Simulation summary

c-In₂O₃, -3% isotropic strain within the (001) plane / GGA-PBEsol / mean atomic volume: 12.7 Å^3/atom; vs experiment: unstrained In2O3 (Ia-3): volume = 12.94 Å³/atom (diffraction)
PtRuGeSi [Pmc21] / GGA-PBE / mean atomic volume: 15.1 Å^3/atom
MgZnTe₂ [P3m1], -1.2% isotropic strain within the (0001) plane / PBE+D3 / mean atomic volume: 30.3 Å^3/atom
Mg2SnSiN4 [C2], +3.6% biaxial strain in the (001) plane / r2SCAN meta-GGA / mean atomic volume: 12.6 Å^3/atom
In₂Ga₂P₃As [R3m], +2% axial strain in the [0001] direction / PET-OMat-S (machine-learned potential) / mean atomic volume: 24.7 Å^3/atom
AgCuIn₄ [I422] / WC / mean atomic volume: 20.7 Å^3/atom
GaAl₂N₃ [I4̄m2] / GGA-PBEsol / mean atomic volume: 10.8 Å^3/atom
La₂FeVO₆ [P4/mmm] / GGA-PBE / mean atomic volume: 11.9 Å^3/atom
PbGeBr₆ [P312] / r²SCAN+D3(BJ) / mean atomic volume: 34.8 Å^3/atom
Ag₃Cu₃Sn₂ [P6̄m2] / MACE-MPA-0 (machine-learned potential) / mean atomic volume: 17.1 Å^3/atom
Ba₂SnTiO₆ [P4/mmm], +0.8% isotropic strain within the (001) plane / rigid-ion Morse (force field) / mean atomic volume: 13.5 Å^3/atom
TiNbCu₄ [Amm2], -0.5% isotropic strain within the (001) plane / r2SCAN meta-GGA / mean atomic volume: 13.4 Å^3/atom
ZrS₂ [P2₁/c] / GGA-PBEsol / mean atomic volume: 19.9 Å^3/atom
In2Al3P3As2 [R3m] / PET-OMAD-S (machine-learned potential) / mean atomic volume: 23.3 Å^3/atom
SrTiO₃ [P4/mbm] / SevenNet-l3i5 (machine-learned potential) / mean atomic volume: 12.3 Å^3/atom; vs experiment: SrTiO3 (Pm-3m): volume = 11.85 Å³/atom (diffraction)
TiCoSi [P-62m] / PET-OMat-S (machine-learned potential) / mean atomic volume: 13.0 Å^3/atom
hcp Y, -1.5% axial strain in the [112̄0] direction / DFT-LDA / mean atomic volume: 29.9 Å^3/atom; vs experiment: unstrained Y (P63/mmc): volume = 33.01 Å³/atom (diffraction)
Li₃TaSe₂Te₂ [F4̄3m] / MACE-MPA-0 (machine-learned potential) / mean atomic volume: 33.6 Å^3/atom
TaSiC₂ [R3m] / PET-MAD-S 1.6 (machine-learned potential) / mean atomic volume: 12.2 Å^3/atom
Si / RPBE / mean atomic volume: 20.8 Å^3/atom; vs experiment: volume = 20.02 Å³/atom (diffraction)
A-type Sc₂O₃ / GGA-PBE / mean atomic volume: 11.2 Å^3/atom; vs experiment: Sc2O3 (Ia-3): volume = 11.96 Å³/atom (diffraction)
alpha-Li₃N, -0.5% isotropic strain within the (0001) plane / GGA-PBEsol / mean atomic volume: 10.8 Å^3/atom; vs experiment: unstrained Li3N (P6/mmm): volume = 11.36 Å³/atom (diffraction)
CdZnSSe [P3m1], +3.6% axial strain in the [0001] direction / PBE+D3(BJ) / mean atomic volume: 24.1 Å^3/atom
MoCr₂Si₆ [C222], -1.6% isotropic strain within the (001) plane / GGA-PBE / mean atomic volume: 12.2 Å^3/atom
CrAl₅ [P6₃22], +1.5% isotropic strain within the (0001) plane / GGA-PBE / mean atomic volume: 15.1 Å^3/atom
YInN2 [P4/nmm], -1.6% uniaxial strain along [110] / GGA-PBE / mean atomic volume: 13.8 Å^3/atom
Ga3AlN4 [Pm], -2.25% biaxial strain in the (001) plane / PET-OMAD-S (machine-learned potential) / mean atomic volume: 10.8 Å^3/atom
tetragonal BaO₂ [I4/mmm], +2% isotropic strain within the (110) plane / GGA-PBE / mean atomic volume: 17.4 Å^3/atom; vs experiment: unstrained BaO2 (I4/mmm): volume = 16.52 Å³/atom (diffraction)
NaInO₂ [R3̄m], under 10 GPa pressure / PET-MAD-S 1.6+D3(BJ) (machine-learned potential) / mean atomic volume: 11.2 Å^3/atom
ScInGa₂N₄ [Pm], +3% axial strain in the [100] direction / MACE-MPA-0 (machine-learned potential) / mean atomic volume: 13.6 Å^3/atom
LaIr₃ [R3̄m], under 4 GPa pressure / vdW-DF-cx / mean atomic volume: 18.0 Å^3/atom
TaNb₂N₃ [I4/mmm] / PET-OMAD-S (machine-learned potential) / mean atomic volume: 10.5 Å^3/atom